Compound  Symmetry  Functional  Result  measured
tetragonal AlCo$_2$Hf  #139  mBEEF  net magnetic moment 0.25 μB per atom  AlCo2Hf (Fm-3m): saturation moment per atom = 0.205 μB
monoclinic Sc$_2$B$_2$O$_4$SeS  #8  SevenNet-0 (machine-learned potential)  bulk modulus 57 GPa  -
orthorhombic GaAu$_2$MgCa  #22  optB88-vdW  density of states within about 0.4 eV of the Fermi level 0.451 states/eV per atom  -
tetragonal GaTiSc$_2$C  #123  HSE06 hybrid DFT  bulk modulus 126 GPa  -